First-principles data

At the GGA-PBE level, CsTlBi2O4 in C2 shows a volume of 26.1 Å³ per atom.
According to CHGNet 0.3.0 (machine-learned potential), zincblende aluminum phosphide in F-43m has a volume of 20.9 Å³ per atom.
At the PET-OMAD-S (machine-learned potential) level, ScAlN2 in R-3m shows a volume of 9.7 Å³ per atom.
At the GGA-PBEsol level, Ta6CN2 in P312 shows a volume of 13.3 Å³ per atom.
According to GGA-PBE, Al3NAs2 in I-4m2 has a volume of 18.2 Å³ per atom.
According to GGA-PBEsol, Li4Ga4SiGe3 in P-43m has a volume of 17.5 Å³ per atom.
According to PW91, AlIn3PAs3 in Amm2 has a volume of 26.9 Å³ per atom.
At the PET-MAD-S 1.6 (machine-learned potential) level, HfScZr2Cu4Si8 in I4mm shows a volume of 15.4 Å³ per atom.
At the SevenNet-l3i5 (machine-learned potential) level, Ga4AlIn3Sb8 in R3m shows a volume of 32.4 Å³ per atom.
According to GGA-PBE, CsI3 (cesium triiodide) in Pnma has a volume of 53.4 Å³ per atom. In the lab, it shows a volume of 47.45 Å³/atom (diffraction).
At the LDA level, VTiCN in R3m shows a volume of 8.9 Å³ per atom.
According to r²SCAN, antifluorite potassium telluride has a volume of 45.7 Å³ per atom. As measured, it has a volume of 46.50 Å³/atom (diffraction).